According to r²SCAN, Ba2Fe3O7 in P-421m has a V/N of 16.2 Å³/atom.
According to r²SCAN, tetragonal BaCu₂S₂ in #141 (anion: S) has a hydrolysis energy (forming H₂S) of 0.24 eV per H₂O.
According to r²SCAN+rVV10, Au4Bi2S in Cmcm has a V/N of 22.2 Å³/atom.
At the r²SCAN level, the (102) surface of AuI in P42/ncm shows an E_surf of 0.11 J/m2.
According to HSE06, triclinic Cs₈MnGa₇O₁₆(OH)₄ in #1 has a computed energy band gap of 1.58 eV.
According to r²SCAN, rhombohedral Ca₅Ni₉ in #160 has a computed energy band gap of 0.00 eV.
At the r²SCAN level, tetragonal AlMo₃N₅ in #129 shows a ΔHf of -0.52 eV atom⁻¹.
According to r²SCAN, LiMnNi4Ga2 in Pmmm has a computed energy band gap of 0.00 eV.
At the r²SCAN level, Sr2Cu2IrO5 in P-1 shows a V/N of 13.2 Å³/atom.
According to r²SCAN+rVV10, rhombohedral HfSi₂N₄ in #148 has a ΔHf of -1.45 eV atom⁻¹.
According to r²SCAN+U, monoclinic FeVO₂(OH)₂ in #11 has a largest local moment of 3.92 μB, a magnetization of 0.00 T and a magnetic energy difference ΔE = E_other − EFM (lowest-energy other order) of -110 meV per magnetic atom.
At the r²SCAN+rVV10 level, triclinic C₅H₄ in #1 shows a D_calc of 1.45 g cm⁻³ and a cohesion energy of 5.41 eV atom⁻¹.
According to r²SCAN+rVV10, orthorhombic In₂V₂Te₅ in #63 has a magnetic moment per atom of 0.00 Bohr magnetons per atom.
At the r²SCAN level, triclinic Li₆LaAs₃ in #1 shows a D_calc of 3.74 g cm⁻³ and a cohesion energy of 3.16 eV atom⁻¹.
Experimentally, Al2SiO5 (P-1) has a volume of 9.13 Å³/atom (diffraction). At the r²SCAN level, orthorhombic Al₂SiO₅ in #55 shows a V/N of 10.1 Å³/atom.
At the r²SCAN level, orthorhombic Zr₂WCrB₂N₂ in #38 shows a largest local moment of 0.83 μB, a magnetization of 0.00 T, an abs(P(EF)) of 0.00 % and a magnetic energy difference ΔE = E_other − EFM (lowest-energy other order) of -12 meV per magnetic atom.